monoclinic HfTi7Si8 (Pm) by DFT-PBEsol => a-axis lattice constant 5.006 Å, b-axis length 7.282 Å, cell parameter along the c axis 6.523 Å, D_calc 5.156 g/cm³, average nearest-neighbor distance ⟨dNN⟩ 2.480 Å, conventional unit-cell parameter β 90.31 degrees
Cu3Cr2NiO6 (C2/m) by PBE+U => a-axis lattice constant 5.267 Å, b-axis length 9.126 Å, cell parameter along the c axis 5.980 Å, conventional unit-cell parameter β 107.1 degrees
rhombohedral MgZnSi2O6 (R3) by DFT-PBEsol => a-axis lattice constant 4.754 Å, cell parameter along the c axis 13.70 Å, D_calc 4.494 g/cm³, average nearest-neighbor distance ⟨dNN⟩ 1.818 Å, d_min(O–first shell) 1.766 Å, longest O–X distance (X = first-shell neighbor) 2.004 Å
Eu3Ir4Pb4 (I-43m) by PBE+U => a-axis lattice constant 8.317 Å
orthorhombic AgAuS (Fddd), biaxial ε∥ = +1.2%, (001) plane by DFT-PBEsol => a-axis lattice constant 9.669 Å, b-axis length 10.11 Å, cell parameter along the c axis 9.932 Å, D_calc 9.223 g/cm³, average nearest-neighbor distance ⟨dNN⟩ 2.411 Å, d_min(S–first shell) 2.307 Å [experimental value: unstrained AgAuS (petrovskaite): density = 9.44 g/cm³ (X-ray density)]
tetragonal GeSnO3 (I4/m), at 0.5 GPa by DFT-PBE => a-axis lattice constant 13.50 Å, cell parameter along the c axis 3.728 Å, D_calc 4.678 g/cm³, average nearest-neighbor distance ⟨dNN⟩ 1.962 Å, average nearest-neighbor distance at the 5-coordinate Sn site 2.057 Å
FeB-type HfSi by DFT-r2SCAN => a-axis lattice constant 6.862 Å, b-axis length 3.770 Å, cell parameter along the c axis 5.221 Å, D_calc 10.16 g/cm³, average nearest-neighbor distance ⟨dNN⟩ 2.575 Å, d_min(Hf–first shell) 2.700 Å [experimental value: a = 6.889, b = 3.772, c = 5.223 Å (diffraction, on the paper's own axes), density = 10.27 g/cm³ (FeB type)]
rhombohedral LaLuAl2O6 (R32) by DFT-PBEsol => a-axis lattice constant 5.285 Å, cell parameter along the c axis 12.80 Å, D_calc 7.463 g/cm³, average nearest-neighbor distance ⟨dNN⟩ 1.971 Å
monoclinic Zr3TiO6Se2 (Pm), at 12 GPa by DFT-r2SCAN => a-axis lattice constant 5.705 Å, b-axis length 3.455 Å, cell parameter along the c axis 8.328 Å, D_calc 5.826 g/cm³, average nearest-neighbor distance ⟨dNN⟩ 2.088 Å, d_min(Ti–first shell) 1.887 Å
trigonal ScAlN2 (P3m1) by DFT-PBEsol => a-axis lattice constant 3.313 Å, cell parameter along the c axis 15.49 Å, D_calc 3.382 g/cm³, average nearest-neighbor distance ⟨dNN⟩ 1.948 Å
orthorhombic HfCoP (Pnma) by DFT-PBE => a-axis lattice constant 6.270 Å, b-axis length 3.669 Å, cell parameter along the c axis 7.094 Å [experimental value: a = 6.295, b = 3.668, c = 7.175 Å (on the paper's own axes)]
orthorhombic NaMnF4 (Cmmm) by DFT-PBEsol => a-axis lattice constant 6.784 Å, b-axis length 7.125 Å, cell parameter along the c axis 3.188 Å, D_calc 3.317 g/cm³, average nearest-neighbor distance ⟨dNN⟩ 1.955 Å
tetragonal Ba3Ru2O7 (I4/mmm), +2% strain applied along the [001] axis by DFT-PBEsol (remark: doubtful) => a-axis lattice constant 3.928 Å, D_calc 7.187 g/cm³, d_min(O–first shell) 1.964 Å, longest O–X distance (X = first-shell neighbor) 2.083 Å, average Poisson strain -0.536 %
rhombohedral HfSiC2 (R3m), at 6 GPa by DFT-PBE => a-axis lattice constant 3.276 Å, cell parameter along the c axis 16.68 Å, D_calc 7.414 g/cm³, average nearest-neighbor distance ⟨dNN⟩ 1.956 Å, d_min(Si–first shell) 1.878 Å, longest Si–X distance (X = first-shell neighbor) 1.974 Å
orthorhombic GeSiO4 (C2221) by DFT-PBE => a-axis lattice constant 7.181 Å, b-axis length 7.189 Å, cell parameter along the c axis 7.114 Å, D_calc 2.979 g/cm³, d_min(Si–first shell) 1.635 Å, longest Si–X distance (X = first-shell neighbor) 1.637 Å
NaCl-type YAs, at 4.5 GPa by DFT-PBE => a-axis lattice constant 5.719 Å, D_calc 5.817 g/cm³, average nearest-neighbor distance ⟨dNN⟩ 2.860 Å, d_min(As–first shell) 2.860 Å, longest As–X distance (X = first-shell neighbor) 2.860 Å, volume change -5.154 % [experimental value: YAs (Fm-3m) at ambient pressure: a = 5.786 Å (diffraction), density = 5.59 g/cm³ (298 K)]